Q: What does BEEF-vdW give for AuFeO₂ (R3̄m)?
A: The electronic density of states near the Fermi level (within about 0.2 eV) is 0.691 states/eV per atom, the Fermi-surface average of v_F is 1.515 10⁵ m/s, the spin polarisation in the vicinity of the Fermi level is -32.79 % and the largest local magnetic moment (spin contribution) is 3.942 μ_B.

Task: estimate the DFT-r2SCAN result for MnPb₂ (I4/mcm) (+4.5% shear deformation between [110] and [001]).
Answer: electronic density of states near the Fermi level (within about 0.2 eV) 0.523 states/eV per atom, largest local magnetic moment (spin contribution) 4.195 μ_B, strain energy per atom 2.886 meV/atom and stress in shear 0.863 GPa

Task: estimate the HISS result for GaPdSrZn (R3m).
Answer: electronic density of states near the Fermi level (within about 0.2 eV) 0.394 states/eV per atom and Fermi-surface average of v_F 6.148 10⁵ m/s

Task: estimate the DFT (LDA) result for D03 Fe₃Ga (at a pressure of 2 GPa).
Answer: electronic density of states near the Fermi level (within about 0.2 eV) 0.980 states/eV per atom, Fermi-surface average of v_F 2.095 10⁵ m/s, spin polarisation in the vicinity of the Fermi level -4.99 % and largest local magnetic moment (spin contribution) 2.290 μ_B
Experiment gives Fe3Ga (Fm-3m) at ambient pressure an ordered moment of 2.5 μB (for Fe).

Q: What does OFR2 give for BiTiZn (I4/mmm)?
A: The electronic density of states near the Fermi level (within about 0.2 eV) is 0.616 states/eV per atom.

Task: estimate the r²SCAN+rVV10 result for PdAu3N (Pm-3m).
Answer: electronic density of states near the Fermi level (within about 0.2 eV) 0.139 states/eV per atom

Task: estimate the DFT-PBEsol result for body-centered cubic Mo ([110] axis strained uniaxially by -1%).
Answer: electronic density of states near the Fermi level (within about 0.2 eV) 0.615 states/eV per atom, Fermi-surface average of v_F 8.055 10⁵ m/s, ħω_p (directional average) 8.882 eV, orientationally averaged ρλ figure of merit 5.823 10⁻¹⁶ Ω m², strain energy per atom 1.650 meV/atom and uniaxial stress σ (positive in tension) -3.264 GPa
In experiments on Mo (Im-3m), the product of resistivity and mean free path is 6.2 10⁻¹⁶ Ω m² (film, 295 K, by Fuchs' model, Fuchs-Sondheimer fit of resistivity against thickness). In experiments on unstrained Mo (Im-3m), the plasma energy is 5.78 eV (from infrared Drude fit, optical).

Q: What does DFT-HSE06 give for Ni₂Si₂Ta (I4/mmm) (in the unit cell of HfNi₂Si₂)?
A: The electronic density of states near the Fermi level (within about 0.2 eV) is 0.267 states/eV per atom.

Q: What does vdW-DF-cx give for Na₂O₂Pd (R3̄m)?
A: The electronic density of states near the Fermi level (within about 0.2 eV) is 0.584 states/eV per atom.

Q: What does DFT-r2SCAN give for Ir₂RhZn (Pmm2)?
A: The electronic density of states near the Fermi level (within about 0.2 eV) is 0.836 states/eV per atom, the Fermi-surface average of v_F is 3.552 10⁵ m/s, the ħω_p (directional average) is 5.167 eV and the orientationally averaged ρλ figure of merit is 8.579 10⁻¹⁶ Ω m².

Task: estimate the DFT-HSE06 result for RuZr₂ (I4/mmm).
Answer: electronic density of states near the Fermi level (within about 0.2 eV) 0.733 states/eV per atom and Fermi-surface average of v_F 4.221 10⁵ m/s

Task: estimate the WC result for Au₂Pd₃Zr (Cmmm) ((001)-plane biaxial strain: +2%).
Answer: electronic density of states near the Fermi level (within about 0.2 eV) 0.343 states/eV per atom

Task: estimate the LAK result for CaRuY₂ (P4/mmm).
Answer: electronic density of states near the Fermi level (within about 0.2 eV) 0.601 states/eV per atom

Q: What does DFT-PBEsol give for Pt6SiGe3 (C2/m)?
A: The electronic density of states near the Fermi level (within about 0.2 eV) is 0.376 states/eV per atom.

Task: estimate the AM05 result for Ge₆ScZr₂ (P6/mmm).
Answer: electronic density of states near the Fermi level (within about 0.2 eV) 0.565 states/eV per atom

Task: estimate the DFT-PBEsol result for D03 Fe₃Ge ([111] axis strained uniaxially by -1.2%).
Answer: electronic density of states near the Fermi level (within about 0.2 eV) 0.762 states/eV per atom, Fermi-surface average of v_F 2.659 10⁵ m/s, spin polarisation in the vicinity of the Fermi level -17.64 %, largest local magnetic moment (spin contribution) 2.554 μ_B, strain energy per atom 1.888 meV/atom and uniaxial stress σ (positive in tension) -4.663 GPa
As measured, unstrained Fe3Ge (Pm-3m) has an ordered moment of 2.2 μB (for Fe, by magnetisation measurements).